First-principles data

Q: What does PBE+D3(BJ) give for PtSn2Se6 [P-3m1, trigonal]?
A: The crystal density is 7.139 g/cm^3, the average distance from each atom to its closest neighbor is 2.661 Å, the unit-cell edge length a is 3.819 Å, the cell length c is 16.69 Å and the avg. NN distance at the Se site (3 neighbors) is 2.662 Å.

Q: What does GGA-PBEsol give for NbAs [I41md, tetragonal]?
A: The unit-cell edge length a is 3.440 Å, the cell length c is 11.59 Å, the crystal density is 8.126 g/cm^3 and the average distance from each atom to its closest neighbor is 2.603 Å.
In experiments on NbAs (I41md), a = 3.452, c = 11.673 Å (tetragonal NbAs-type, 300 K, powder XRD) and the density is 7.93 g/cm³ (tetragonal).

Task: estimate the r²SCAN result for VInSrO4 [I4mm, tetragonal] (fixed SrInCrO4 cell).
Answer: theoretical bandgap 0.00 eV

Task: estimate the RPBE result for ordered Hf0.25Zr0.75O2 [Pmm2, orthorhombic] (uniaxial strain ε = -2.4% along [010]).
Answer: theoretical min. direct gap 4.188 eV